1. GaAl₃P₄ (P4̄3m): GW (G₀W₀@PBE) theoretical bandgap energy 2.20 eV
2. CaSr₃ (P6₃/mmc): PBEsol (remark: doubtful) average DOS within approximately ±0.4 eV of the Fermi level 1.378 states/eV per atom
3. CaMgCl₄ (P2/m), isolated sheet, 2 monolayers: HSE06@PBE theoretical bandgap energy 6.85 eV
4. Sn₂CGe (Cm), gallium-on-tin substitution (Ga_Sn) (next to 1 C), sublattice concentration 1/18: revPBE+D3(BJ) (remark: doubtful: it includes the strain energy of another functional's geometry) substitution energy E_sub -0.71 eV
5. CrNaS₂ (P3̄m1), (112̄0) face, 3.5 Å thick film: PBEsol vacuum work function 4.66 eV
6. Pt₃PdSiGe₃ (I4mm): PBE formation energy from the elements -0.43 eV/atom
7. ferroelectric NaNO₂: HSE06@PBE theoretical smallest direct gap 4.539 eV; vs measured: optical gap = 3.14 eV (single crystal, 298 K, approximate, optical absorption edge)
8. Al₃Pt₂ (P3̄m1), neutral oxygen in an interstitial position (Oᵢ), -0.8% biaxial (0001) strain, 30-atom supercell, Al-rich conditions: r2SCAN (remark: doubtful: it includes the strain energy of another functional's geometry) defect formation enthalpy ΔH_f -0.82 eV
9. SiC (I4̄m2), bismuth-on-silicon substitution (Bi_Si), +0.5% (001) epitaxial strain, dopant fraction 1/16: SevenNet-0 (machine-learned potential) substitution energy E_sub 4.97 eV
10. Ga₂InAl₅Se₈, isolated sheet: HSE06 (remark: doubtful: it includes the strain energy of another functional's geometry) mixing enthalpy ΔH_mix with respect to In₃GaSe₄ and Al₃GaSe₄ in the same 2D structure -5.404 meV per atom
11. PbBrI (R3m), isolated sheet, 2 monolayers: rev-vdW-DF2 (remark: doubtful) CBM depth below vacuum 4.06 eV
12. α-TiCl3 (R-3), sheet, 3 layers: HSE06 maximum local spin moment 0.814 μ_B
13. MoWNb₂S₈ (Pmm2): r2SCAN+rVV10 average DOS within approximately ±0.4 eV of the Fermi level 0.366 states/eV per atom
14. In₇PAs₆ (R3), neutral arsenic vacancy (V_As) (site 2 of 2), simulation box of 28 atoms: LDA theoretical largest energy gap near the Fermi level 0.386 eV, theoretical electronic gap between occupied and empty levels 0.000 eV
15. Ga₃Os (P4₂/mnm), (001) face, 10.1 Å thick film: PBEsol average nearest-neighbor distance ⟨d_NN⟩ 2.462 Å, slab thickness between the outermost nuclei 9.658 Å, shortest nearest-neighbor distance 2.422 Å
16. CrO₃ (Ama2): PBE+D3(BJ) low-frequency dielectric constant 6.6
17. PtGeO₃ (Cc), (010) face, 5.9 Å thick film: r2SCAN theoretical bandgap energy 0.66 eV
18. NiAs-type MnSb (P6₃/mmc), (101̄0) face, 3.5 Å thick film: PBEsol vacuum work function 4.48 eV
19. CuO (P4₂/mmc), (101) face, 7.7 Å thick film: PBE+D3 average DOS within approximately ±0.2 eV of the Fermi level 0.711 states/eV per atom
20. Si3GeO8 (C2): PBE formation energy from the elements -2.50 eV/atom
21. InTe (P-6m2): PBE+D3(BJ) formation energy from the elements -0.27 eV/atom; vs measured: InTe (I4/mcm): formation enthalpy = -71.2 kJ/mol (298.15 K, direct synthesis in a calorimetric bomb)
22. SnGeSi (P3m1), (11-20) surface, 4.2 Å film, hydrogen-capped: PBEsol z_max − z_min of the non-H nuclei in the slab 2.179 Å, d_min (non-H atoms only) 2.386 Å
23. rhombohedral perovskite CsGeBr₃: SCAN theoretical bandgap energy 1.45 eV
24. Zn₅MgO₆ (P3m1): HSE06 theoretical largest energy gap near the Fermi level 2.737 eV, theoretical electronic gap between occupied and empty levels 2.737 eV
25. Ga₂InAsP₂ (Cc): r2SCAN formation energy from the elements -0.44 eV/atom
26. VTiSi₄ (Amm2), (010) face, 6.9 Å thick film: PBE (remark: doubtful: it includes the strain energy of another functional's geometry) surface energy γ 1.77 J/m²
27. Hf2CN (R-3m), neutral Hf vacancy, 28-atom cell, from the pure elements: PBEsol defect formation enthalpy ΔH_f 5.61 eV
28. GaBNSb (R3m), (112̄0) face, 7.0 Å thick film: RPBE (remark: doubtful: it includes the strain energy of another functional's geometry) surface energy γ 0.23 J/m²
29. RhB (P6₃/mmc): r2SCAN average DOS within approximately ±0.2 eV of the Fermi level 0.120 states/eV per atom
30. SnCdSeTe (R3m), neutral Sn-on-Te antisite, 28-atom cell: revPBE average DOS within approximately ±0.4 eV of the Fermi level 0.234 states/eV per atom
31. Ge: revPBE (remark: doubtful) G_VRH 38.47 GPa, E_VRH 94.25 GPa, C11 96.50 GPa, C12 37.42 GPa, C44 45.91 GPa, Voigt-Reuss-Hill Poisson ratio ν_VRH 0.225; vs measured: shear modulus = 54.8 GPa, Young's modulus = 138 GPa, C11 = 128.9 GPa (single crystal, 298 K), C12 = 49.4 GPa (298 K), C44 = 66.66 GPa (single crystal, 298 K), Poisson's ratio = 0.26 (296 K)
32. MoTaO₄ (P2₁/c), (001) face, 5.0 Å thick film: PBE vacuum work function 5.08 eV